Calculated properties

| Compound | Symmetry | Case | Method | Remark | Atomic volume [Å3/atom] | experiment |
|---|---|---|---|---|---|---|
| SrIrRhO6 | P312 | - | DFT-LDA | doubtful | 13.1 | - |
| Cu3O | P-31m | at 3 GPa | AM05 | - | 10.4 | - |
| ZrTi2Se6 | R-3 | +1.5% biaxial strain in the (0001) plane | HSE06+D3(BJ) | - | 22.0 | - |
| double perovskite Ba2ErBiO6 | - | - | r²SCAN | - | 15.8 | - |
| ordered Ca2AuAs0.5P0.5 | P2/m | - | r²SCAN+D3(BJ)-ATM | - | 26.5 | - |
| MgPbC4N4S4 | I-4 | - | r²SCAN+rVV10+SOC | - | 18.9 | - |
| Sr4CdSnP2As2 | Pm | - | MACE-MPA-0 (machine-learned potential) | - | 30.4 | - |
| ordered Na0.5Li0.5AgSrS2 | Cm | - | GGA-PBEsol | - | 21.5 | - |
| Ag2O3 | Fdd2 | -1.5% uniaxial strain along [001] | GGA-PBEsol | - | 12.3 | unstrained Ag2O3 (Fdd2): volume 12.36 Å³/atom (diffraction) |
| Al4NP2As | P-4m2 | - | r²SCAN | - | 17.9 | - |
| HfMoGa | P4/nmm | - | HSE | - | 17.4 | - |
| Au4AgSn3 | Pmm2 | -2% uniaxial strain along [001] | PET-OMat-S (machine-learned potential) | - | 23.0 | - |